Calculated properties

At the HSE06 hybrid DFT level, rhombohedral SrTlB2O6 [R-3, #148] shows an electronic density of states near the Fermi level (within about 0.2 eV) of 0.404 states/eV per atom.
According to optB86b-vdW, Mn3Mo [Immm] (-2.4% biaxial strain in the (001) plane, other dimensions held) has an electronic density of states near the Fermi level (within about 0.2 eV) of 1.476 states/eV per atom, a Fermi velocity averaged over the Fermi surface of 2.461 10⁵ m/s, a spin polarization P close to the Fermi level of 41.06 % and a largest local magnetic moment (spin contribution) of 1.315 μ_B.
At the WC level, cubic MnRu2Sn [Fm-3m, #225] (remark: not the ground state) shows an electronic density of states near the Fermi level (within about 0.2 eV) of 0.775 states/eV per atom, a Fermi velocity averaged over the Fermi surface of 2.691 10⁵ m/s, a spin polarization P close to the Fermi level of 90.02 % and a largest local magnetic moment (spin contribution) of 3.102 μ_B. Measurements on it find an ordered moment of 3.4 μB (for Mn, 15 K, neutron powder diffraction).
According to HSE12+SOC, tetragonal WPt4Al3 [P4/mmm, #123] has an electronic density of states near the Fermi level (within about 0.2 eV) of 0.332 states/eV per atom.